Measurements on BN (hexagonal layered (hBN), P63/mmc) find a size of the birefringence of 0.9 (single crystal, at 250 nm, optically negative, imaging spectroscopic ellipsometry). Measurements on BN (phase not stated) find an electronic permittivity of 4.5. Measurements on BN (zincblende, F-43m) find a refractive index of 2.117 (nominally at 540-590 nm).
Task: estimate the HSE06 result for r-BN in R3m.
Answer: electronic permittivity 3.79, refractive index 1.95, birefringence 0.477, reflectance below the gap 0.103 and electronic polarisability 2.03 Å³ per formula unit

Task: estimate the HSE06 result for Sr$_2$NiSe$_2$O$_6$Cl$_2$ in P2$_1$/c.
Answer: electronic permittivity 3.29, refractive index 1.81, birefringence 0.090, reflectance below the gap 0.084 and electronic polarisability 21.8 Å³ per formula unit